First-principles data

1. La2BaTe4 in No. 10: r2SCAN+rVV10 calculated lowest direct bandgap 1.31 eV
2. KGe7As8P3 in No. 26: HSE06 calculated lowest direct bandgap 1.89 eV
3. MgSr2TeO6 in No. 87: HSE06 calculated lowest direct bandgap 4.73 eV, ρ 5.66 g/cm^3, E_hull (compound itself excluded from the hull) -51 meV per atom
4. RuFeP4 in No. 14: HSE06 calculated lowest direct bandgap 1.75 eV
5. Pb4Al2O7 in P-3m1: HSE06 calculated lowest direct bandgap 3.57 eV, ρ 7.96 g/cm^3, E_hull (compound itself excluded from the hull) 74 meV per atom
6. Hg2BaRb2F4 in No. 12: HSE06 calculated lowest direct bandgap 2.85 eV
7. BaGe2P2 in P42mc: HSE06 calculated lowest direct bandgap 1.35 eV
8. MgSc2S4 in Imma: HSE06 calculated lowest direct bandgap 2.00 eV, ρ 2.85 g/cm^3, E_hull (compound itself excluded from the hull) 49 meV per atom [measured: MgSc2S4 (Fd-3m): band gap = 3.0 eV (powder, 300 K, optical)]
9. Y2CSe in No. 166: HSE06 calculated lowest direct bandgap 0.85 eV
10. PbSiTeO6 in P312: HSE06 calculated lowest direct bandgap 4.05 eV
11. CaLaO4B in No. 189: HSE06 calculated lowest direct bandgap 4.89 eV
12. Sc3CuSiS7 in No. 173: HSE06 calculated lowest direct bandgap 2.56 eV
13. tin monoxide (SnO) in No. 14: HSE06 calculated lowest direct bandgap 2.29 eV, ρ 5.32 g/cm^3 [measured: SnO (P4/nmm): smallest direct gap = 2.27 eV; SnO (tetragonal, P4/nmm): density = 6.446 g/cm³]
14. ZnNa2SiSe4 in No. 121: HSE06 calculated lowest direct bandgap 3.02 eV
15. NbTl2NaTe4 in No. 121: HSE06 calculated lowest direct bandgap 1.62 eV
16. Al2Pb2Ba2O7 in No. 164: HSE06 calculated lowest direct bandgap 4.30 eV, ρ 6.48 g/cm^3, E_hull (compound itself excluded from the hull) 3 meV per atom